Calculated properties

| formula | symmetry | system | experiment | method | remark | result |
|---|---|---|---|---|---|---|
| Al₅ScN₆ | R3 | neutral missing nitrogen atom (site 1 of 4), 24-atom supercell, referenced to the pure elements | - | rev-vdW-DF2 | doubtful: it includes the strain energy of another functional's geometry | defect formation energy 6.0 eV |
| FeMnGe₂ | P2₁ | - | - | PET-OMat-S (machine-learned potential) | - | volume 13 Å³/atom |
| Ni₂KSe₂ | I4/mmm | - | band gap = 0 eV (a metal, no gap) | GGA-PBEsol | - | calculated bandgap energy 0.0 eV |
| Hg2MgSTe2 | Imm2 | (100) surface, 6.7 Å film | - | GGA-PBEsol | - | average distance from each atom to its closest neighbor 2.617 Å; film thickness t from the outermost nuclear positions 5.117 Å; shortest interatomic distance 2.398 Å |
| NiHI | P6₃/mmc | (11-20) facet, film 6.6 angstroms in thickness | - | vdW-DF | - | electron work function 5.0 eV |
| VNiTe₄ | P2₁/m | (010) facet, film 3.6 angstroms in thickness | - | GGA-PBEsol | - | E_vac − E_CBM 4.9 eV |
| W₂VN₃ | Amm2 | (010) facet, film 8.5 angstroms in thickness | - | GGA-PBE | - | calculated bandgap energy 0.0 eV |
| ZnGeO₃ ilmenite | - | aluminum at the germanium position, 1 of 8 replaced | - | GGA-PBE | - | net spin magnetic moment per cell 1 μ_B; maximum spin magnetic moment on a single atom 0.051 μ_B |